DFT results

Experimentally, GdAgGe (P-62m) has a volume of 20.92 Å³/atom (diffraction). With vdW-DF-cx, we obtain for GdAgGe (P-62m, no. 189) a V/N of 20 Å³/atom.